DFT results

rhombohedral MgHgBe3S5 (R3m) by PBEsol => atomic volume 17.7 Å³/atom
TaVO5 (P2/m) by PBEsol => atomic volume 12.5 Å³/atom; vs experimental value: TaVO5 (Pnma): volume 16.19 Å³/atom (diffraction)
rhombohedral LiInTe2 (R3m) by PBE => atomic volume 34.2 Å³/atom
rhombohedral Sb2Te3 (R-3m), at 3 GPa by PBE+D3(BJ) => atomic volume 29.7 Å³/atom; vs experimental value: Sb2Te3 (R-3m) at ambient pressure: volume 31.97 Å³/atom (302 K, diffraction)
trigonal Fe2PdNi (P3m1), at 10 GPa by PET-OMat-S (machine-learned potential) => atomic volume 11.3 Å³/atom
monoclinic InGa5N4As2 (Cm), ε_[010] = +3%, uniaxial by PBEsol => atomic volume 15.4 Å³/atom
Cs2NaYCl6 (Fm-3m) by PET-OMAD-S+D3(BJ) (machine-learned potential) => atomic volume 28.8 Å³/atom; vs experimental value: volume 30.97 Å³/atom (diffraction)
tetragonal CsKMgSe2 (P-4m2), at 3 GPa by SevenNet-0+D3(BJ) (machine-learned potential) => atomic volume 31.4 Å³/atom